First-principles data

HfTiFe2H2 (space group Amm2), -0.8% biaxial strain in the (001) plane by PET-OMat-S (machine-learned potential) -> mean atomic volume 10.3 Å³/atom
monoclinic Cs2SiSe3 (space group C2/m), [001], [010] shear strain component = +5.4% by PBEsol -> hole conductivity effective mass (directional harmonic mean) 1.472 m_e, strain energy 1.395 meV atom⁻¹, τ 0.229 GPa
orthorhombic Ga3PAsSb (space group Imm2) by PET-MAD-S 1.6+D3(BJ) (machine-learned potential) -> ΔHf -0.35 eV per atom
monoclinic CrBiMoSb3 (space group Pm), +2.4% uniaxial deformation along [100] by PW91 -> magnetic moment 0.80 μ_B/atom
orthorhombic ordered In0.25Al0.75P0.5As0.5 (space group Pmm2), external pressure of 0.5 GPa by PET-OMAD-S (machine-learned potential) -> mean atomic volume 22.6 Å³/atom
monoclinic TiMoS4 (space group Cm) by PBE+D3(BJ) -> ΔHf -1.09 eV per atom
SnMgO2, 2D form by r2SCAN (remark: doubtful) -> E_vac − E_VBM 5.80 eV
rhombohedral Mn2FeTe3 (space group R32), -0.75% (0001) biaxial strain by LDA -> magnetic moment 1.55 μ_B/atom
rhombohedral RuCoNiPdSi8 (space group R3m) by PBE -> electronic DOS in a window of about ±0.4 eV centered on the Fermi energy 0.297 states/eV per atom
Hf3Ge3N8 (space group C2) by r2SCAN (remark: doubtful) -> Hf-site bond length averaged over the 4 nearest neighbours 2.084 angstrom
orthorhombic AlB7N8 (space group Fmm2), external pressure of 0.5 GPa by GFN1-xTB (tight binding) (remark: doubtful) -> conduction-band effective mass 1.27 m_e
rhombohedral MoRh (space group R-3m), +1% (0001) biaxial strain by PBEsol -> a-axis lattice constant 2.748 angstrom, c 13.36 angstrom, D_calc 11.34 g/cm³, mean nearest-neighbour distance 2.734 angstrom, shortest Rh–neighbor distance in the first coordination shell 2.734 angstrom, distance from rhodium to the furthest atom in its first coordination sphere 2.748 angstrom
trigonal ordered AlTe0.25Se0.25S0.5 (space group P3m1) by HSEsol -> computed direct band gap 1.885 eV
ordered GaSe0.5S0.5, 2D form by PBEsol (remark: doubtful) -> CBM depth below vacuum 3.94 eV
orthorhombic ordered Ga0.2Al0.8As (space group Imm2), -0.5% uniaxial deformation along [001] by LDA -> lowest Γ-point phonon frequency excluding acoustic modes (imaginary reported as negative) 68.08 1/cm, mean electronic dielectric constant ε∞ 10.17, mean long-wavelength refractive index 3.189
cubic AuSb2 (space group Fm-3m), in the AuGa2 lattice by PBE (remark: doubtful) -> mean magnitude of the group velocity on the Fermi surface 11.05 10⁵ m/s
rhombohedral Li3Fe3TeO8 (space group R-3m), uniaxially strained by +1.6% along [0001], zero transverse strain by PBEsol -> maximum local spin moment 3.744 μ_B, strain energy 0.824 meV atom⁻¹, uniaxial stress (+ tensile, − compressive) 2.076 GPa
tetragonal BaMn2Sb2 (space group I4/mmm) by r2SCAN (remark: not the ground state) -> magnetic moment 1.65 μ_B/atom
tetragonal Ba2ScTaO6 (space group P4/mmm) by PBEsol -> ΔHf -3.27 eV per atom
monoclinic ScTaO4 (space group P2_1/c) by GW (G0W0 from PBE) -> computed band gap 3.99 eV
tetragonal TaVC2 (space group P4/mmm) by PBE -> ΔHf -0.52 eV per atom
CaCu5-type LaNi5 (space group P6/mmm), +1% biaxial strain in the (0001) plane by PBE -> computed band gap 0.00 eV [experiment: unstrained LaNi5 (Haucke compound, P6/mmm): band gap = 0 eV (a metal, no gap)]
rhombohedral ordered Cd0.4Zn0.6S0.6Se0.4 (space group R3m), +0.8% (0001) biaxial strain by LDA -> hole conductivity effective mass (directional harmonic mean) 0.287 m_e, strain energy 0.964 meV atom⁻¹, mean biaxial stress (tension positive) 0.990 GPa
ilmenite-type MnSnO3 (space group R-3), external pressure of 6 GPa by PBEsol -> a-axis lattice constant 5.317 angstrom, c 14.13 angstrom, D_calc 6.380 g/cm³, mean nearest-neighbour distance 2.041 angstrom, shortest Mn–neighbor distance in the first coordination shell 2.073 angstrom, distance from manganese to the furthest atom in its first coordination sphere 2.276 angstrom [experiment: MnSnO3 (R-3) at ambient pressure: a = 5.359, c = 14.505 Å (diffraction)]